Simulation summary

La₂Se₃ (lanthanum sesquiselenide) (space group P2₁/m, No. 11) by PBEsol -> ⟨d⟩ from the La site to its 6 NNs 3.008 angstrom
Lu₃MoO₆ (space group R-3, No. 148), constrained to the Y₃MoO₆ lattice by HSE06 -> maximum local spin moment 2.530 Bohr magnetons
wurtzite ZnO (space group P63mc), +0.8% biaxial strain in the (10-10) plane by r²SCAN -> lattice constant c 5.273 angstrom, D_calc 5.648 g/cm³, mean nearest-neighbour (NN) spacing 1.979 angstrom, shortest O–neighbor distance in the first coordination shell 1.979 angstrom, longest O–neighbour distance in the first coordination sphere 1.985 angstrom, ε_zz (z normal to the (10-10) plane) -0.868 %; vs experiment: unstrained ZnO (wurtzite, P63mc): a = 3.25, c = 5.213 Å (298 K); unstrained ZnO (zincite, P63mc): density = 5.6 g/cm³
Ti₄FeNi (space group P4/mmm, No. 123) by HSE06 -> calculated energy band gap 0.00 eV
Sc₃Al₂N₅ (space group R-3m, No. 166) by GW (G0W0 from r²SCAN) -> calculated direct gap E_g,dir 2.779 eV
Mg₄Al₃GaAs₄O₄ (space group P1, No. 1) by r²SCAN -> unit-cell parameter a 5.996 angstrom, lattice constant b 6.257 angstrom, lattice constant c 7.117 angstrom, D_calc 3.803 g/cm³, mean nearest-neighbour (NN) spacing 2.050 angstrom
Mg₄Te₃S (space group Cm, No. 8) by SCAN+rVV10 -> directional harmonic mean hole mass ⟨1/m_h*⟩⁻¹ 0.544 mₑ, enthalpy of mixing ΔH_mix from the P63mc end members MgTe and MgS 41.61 meV per atom
γ-copper iodide (space group F-43m, No. 216), at a pressure of 0.5 GPa by PET-OMAD-S (machine-learned potential) -> isotropic shear modulus μ (Hill approximation) 15.00 GPa, Young's modulus E in the Hill approximation 40.99 GPa, second-order elastic constant C11 62.32 GPa, second-order elastic constant C12 45.76 GPa, second-order elastic constant C44 22.31 GPa, Poisson's ratio (Hill) 0.367; vs experiment: CuI (sphalerite, F-43m) at ambient pressure: C11 = 45.1 GPa, C12 = 30.7 GPa, C44 = 18.2 GPa
ZrZn₆ (space group Fm-3m, No. 225) by AM05 (remark: doubtful) -> DOS within ~0.2 eV of E_F 0.929 states/eV per atom
MgCd₃F₈ (space group Immm, No. 71) by r²SCAN -> highest Γ-point phonon frequency of the simulation cell 488.8 cm⁻¹, enthalpy of mixing ΔH_mix from the P42/mnm end members MgF₂ and CdF₂ 17.31 meV per atom
ZrIn₆ (space group Fm-3m, No. 225) by PBEsol -> DOS within ~0.2 eV of E_F 0.514 states/eV per atom
ScIn2AlN4 (space group R3m) by PBEsol -> electron effective mass 0.38 mₑ
RuRh₂Al₃ (space group P4/mmm, No. 123) by HSE06 -> ΔE_f -1.24 eV atom⁻¹
Zn3S2Se (space group P-4m2) by MVS -> calculated energy band gap 3.02 eV
Ti3RhPt2 (space group P4/mmm) by r²SCAN (remark: doubtful) -> intraband plasma frequency ω_p (E ∥ c) 5.905 eV
GeSnO3 (space group R-3), on the lattice of CdSnO3 by v2-sregTM -> calculated energy band gap 1.11 eV
In₂PTe (space group P4/mmm, No. 123) by WC (remark: doubtful: it includes the strain energy of another functional's geometry) -> enthalpy of mixing ΔH_mix from the Fm-3m end members InTe and InP 116.1 meV per atom
BaSrCuAs₂ (space group Cmc2₁, No. 36), strained +4.5% in shear between [001] and [010] by PBEsol -> lowest optical phonon frequency at Γ (imaginary shown as negative) 50.21 cm⁻¹
RbAgSe (space group P6₃/mmc, No. 194), constrained to the KAgSe lattice by HSE06 -> calculated energy band gap 1.23 eV
HfV₂Rh₉ (space group P-3m1, No. 164) by MACE-MPA-0 (machine-learned potential) -> lowest optical phonon frequency at Γ (imaginary shown as negative) 83.06 cm⁻¹
Cu₅PdSn₂ (space group I4/mmm, No. 139) by mBEEF (remark: doubtful: it includes the strain energy of another functional's geometry) -> ΔE_f -0.11 eV atom⁻¹
W₂RuNi (space group Pmm2, No. 25), uniaxial strain ε = +2% along [001] by PET-OMat-S (machine-learned potential) -> lowest optical phonon frequency at Γ (imaginary shown as negative) 30.74 cm⁻¹
NiCu2Al (space group I4/mmm) by MACE-MPA-0 (machine-learned potential) -> lowest optical phonon frequency at Γ (imaginary shown as negative) 147.7 cm⁻¹
HfTi2V6Mn3 (space group Immm) by r²SCAN -> D_calc 7.574 g/cm³, mean nearest-neighbour (NN) spacing 2.501 angstrom, unit-cell parameter a 4.207 angstrom, lattice constant b 8.710 angstrom, lattice constant c 8.912 angstrom, Ti–neighbour distance averaged over the 14 closest atoms 2.769 angstrom
LaAuTe₂ (space group Pnnm, No. 58) by GW (G0W0 from r²SCAN) -> calculated energy band gap 1.96 eV
PdZn7 (space group Fm-3m) by HSE06 -> ΔE_f -0.20 eV atom⁻¹
KNa₃S₂ (space group P-4m2, No. 115) by LDA -> calculated direct gap E_g,dir 2.194 eV
Cd₃SnS₄ (space group P4/mmm, No. 123) by r²SCAN -> DOS within ~0.2 eV of E_F 0.099 states/eV per atom
MnNi₄ (space group I4/m, No. 87) by PBEsol+SOC -> calculated energy band gap 0.00 eV
In2O3 (space group P31c) by PET-OMat-S+D3(BJ) (machine-learned potential) (remark: without LO-TO splitting) -> top zone-centre optical mode 623 cm⁻¹; vs experiment: In2O3 (cubic bixbyite, Ia-3): highest zone-centre phonon = 628 cm⁻¹ (powder, 300 K, Raman scattering)
MoPtGe (space group P2₁/m, No. 11) by BEEF-vdW -> DOS within ~0.2 eV of E_F 0.640 states/eV per atom
Zn2PBr (space group I-42d), -1.5% uniaxial strain along [001] by PBEsol (remark: without LO-TO splitting) -> top zone-centre optical mode 409 cm⁻¹